DFT results

According to MACE-MPA-0 (machine-learned potential), PbSn4S5 (lead tin sulfide) in I4/mmm, no. 139 (uniaxial strain ε = -1% along [110]) has an energy relative to the unstrained cell of 0.892 meV/atom and a uniaxial stress, positive in tension of -1.130 GPa.

At the PET-OMAD-S (machine-learned potential) level, C1 O4 Sn1 in I-4, no. 82 (biaxially strained by +2.4% in the (001) plane) shows a volume of 12.5 Å³/atom.

According to PBEsol, Na2NiO6 in R-3 (on the lattice of Na2PdO6) has a density of states within about 0.2 eV of the Fermi level of 0.691 states/eV per atom, a spin polarisation near the Fermi level of -64.68 % and a largest spin moment on one atom of 0.724 μB.

At the MEAM (force field) level, intermetallic FeCo9 in P-6m2, no. 187 (remark: without LO-TO splitting) shows a highest zone-center phonon of 291 cm-1.

According to r2SCAN, CrCuSeTe in P3m1 (+1.6% uniaxial strain along [0001]) has a density of states within about 0.2 eV of the Fermi level of 0.200 states/eV per atom, a mean Fermi velocity of 3.385 10⁵ m/s, a spin polarisation near the Fermi level of 74.39 % and a largest spin moment on one atom of 3.291 μB.

In the lab, CsYCdSe3 (Cmcm) shows an optical gap of 2.54 eV (for light along the 11.1 Å axis, at an unstated temperature, by optical absorption, on a single crystal). At the HSE06@PBE level, CsYCdSe3 (cesium yttrium cadmium selenide) in Cmcm, no. 63 (biaxially strained by +1% in the (010) plane) shows a calculated smallest direct gap of 2.950 eV.

According to r2SCAN, LaAlNb2O8 (lanthanum aluminum niobium oxide) in C2, no. 5 (remark: doubtful: it includes the strain energy of another functional's geometry) has a formation energy of -3.07 eV/atom.

At the r2SCAN level, behierite (BTaO4) shows a bulk modulus of 299 GPa.

According to r2SCAN, S2 Te1 Zn3 in I-4m2, no. 119 (biaxially strained by -3% in the (001) plane) has an energy relative to the unstrained cell of 11.45 meV/atom and a mean in-plane stress, positive in tension of -2.829 GPa.

At the PW91 level, MgZnGa4O8 (magnesium zinc gallium oxide) in F-43m, no. 216 shows a volume of 10.9 Å³/atom.

At the r2SCAN+D3(BJ) level, YBa2Cu3O7 in Pmmm (-0.5% biaxial strain in the (001) plane) shows a density of states within about 0.4 eV of the Fermi level of 0.239 states/eV per atom.

At the PBEsol level, InAg3O2 (indium silver oxide) in Cmce, no. 64 (biaxially strained by -0.5% in the (100) plane) shows a lattice constant a of 6.339 Å, a lattice constant b of 7.726 Å, a lattice constant c of 9.068 Å, a density of 7.035 g/cm³, a mean distance to the nearest neighbour of 2.087 Å and a shortest distance from Ag to its first shell of neighbours of 2.043 Å.